First-principles data

InAlO3 in R3c, +0.75% strain applied along the [1-100] axis by DFT-LDA => mean electron mass 0.29 m_e
InAlAs2 in P3m1 by DFT-LDA => calculated smallest direct gap 0.573 eV
In3Al in P-6m2 by r2SCAN meta-GGA => density of states within about 0.2 eV of the Fermi level 0.440 states/eV per atom, mean Fermi velocity 11.57 10⁵ m/s
MgO in Fm-3m by rSCAN => energy of formation -3.06 eV/atom; vs lab value: formation enthalpy = -601.7 kJ/mol (298 K, coarse-crystalline)
In2GaP2As in Imm2 by PET-OMAD-S (machine-learned potential) => energy of formation -0.25 eV/atom
LiBiO2 in R-3m by MACE-MPA-0 (machine-learned potential) => volume 14.0 Å³/atom; vs lab value: LiBiO2 (Ibam): volume = 14.51 Å³/atom (diffraction)
In2Ga2AlSb5 in C222 by PBEsol0 (remark: doubtful: it includes the strain energy of another functional's geometry) => energy relative to the C2 order 0.612 meV/atom
orthorhombic ZnSnN2 in Pna21 by DFT (PBE) => volume 13.9 Å³/atom
cubic perovskite RbPbCl3 in Pm-3m, at 1 GPa by DFT (PBE) => mean electron mass 0.27 m_e
CoAgCu2 in P4/mmm, at 5 GPa by EAM (force field) => volume 12.9 Å³/atom
AgHgI2, freestanding sheet by DFT (PBE) => work function 5.04 eV
Cu2BaGeO4 in P-3m1 by DFT (PBE) (remark: doubtful) => mean distance from the Ba site to its 6 nearest neighbours 2.605 Å